DFT results

HSE06 hybrid DFT predicts that monoclinic Nb<sub>2</sub>CaO<sub>6</sub> [C2/m, no. 12] (+0.5% biaxial strain parallel to (001)) has a volume of 13.8 Å³ per atom. Experiment gives unstrained Nb2CaO6 (Pbcn) a volume of 12.41 Å³/atom (diffraction).
DFT-LDA gives triclinic Al<sub>4</sub>SrBaO<sub>8</sub> [P1, no. 1] a volume of 13.9 Å³ per atom.